Computed values

DFT (PBE) gives K₂EuSiSe₅ (P2₁/c) a cell volume per atom of 29.4 A^3/atom. When it is measured, the volume is 28.44 Å³/atom (171 K, diffraction).

PBE0 gives KDP-type NH₆AsO₄ a formation enthalpy of -0.92 eV/atom. Experiment gives it a formation enthalpy of -1052 kJ/mol (298 K).

PBE+U gives BaNiF₄ (Cmc2₁) a cell volume per atom of 15.4 A^3/atom. As measured, BaNiF4 (Cmc21) has a volume of 14.59 Å³/atom (296 K, diffraction).

rev-vdW-DF2 gives cubic perovskite KTaO₃ an aggregate shear modulus of 127 GPa, an aggregate Young's modulus of 315 GPa, a Poisson coefficient ν in the isotropic approximation of 0.235, a c11 of 441 GPa, a c12 of 76.3 GPa and a c13 of 76.3 GPa. Experimentally, it has a shear modulus of 124 GPa, a Young's modulus of 316 GPa, a Poisson's ratio of 0.27, a C11 of 393.6 GPa and a C12 of 103 GPa (cubic, single crystal, 298 K).

MACE-MPA-0 (a learned potential that was trained on PBE), at its own relaxed structure and not DFT's gives KBO₂ (R3̄c) a cell volume per atom of 15.2 A^3/atom. In the lab, KBO2 (R-3c) shows a volume of 14.37 Å³/atom (diffraction).

HSEsol predicts that xenotime TmPO₄ (remark: the highest of several in any direction) has a Γ-point LO phonon wavenumber of 1228 1/cm.

HSEsol gives BaTi5O11 (P21/c) a calculated minimum vertical gap between the valence and conduction bands of 4.35 eV.

vdW-DF-cx gives Nb3Ir (Pm-3n) an a of 5.119 Å. Measurements on it find a = 5.139 Å (A15).

r2SCAN+D4 gives rhombohedral Sb₂Te₃ (R3̄m) a compressional wave velocity v_p of 2.91 km s⁻¹, a shear-wave speed of 1.73 km s⁻¹ and a Θ_D of 171 K. Experiment gives it a longitudinal speed of sound of 2900 m/s (bulk reference value), a transverse speed of sound of 1.75 km/s (polycrystal, 300 K, resonant ultrasound) and a Debye temperature of 160 K (approximate value).

r2SCAN+U gives EuIG (Eu₃Fe₅O₁₂) a calculated minimum vertical gap between the valence and conduction bands of 0.66 eV.

optB88-vdW predicts that cubic V₃Si has a cell volume per atom of 12.9 A^3/atom. When it is measured, the volume is 13.30 Å³/atom (diffraction).

vdW-DF3-opt2 predicts that NaB15 (Imma) has an a of 5.826 Å, a b-axis length of 10.260 Å and a unit-cell parameter c of 8.406 Å. Experimentally, it has a = 5.847, b = 10.298, c = 8.415 Å (diffraction, on the paper's own axes).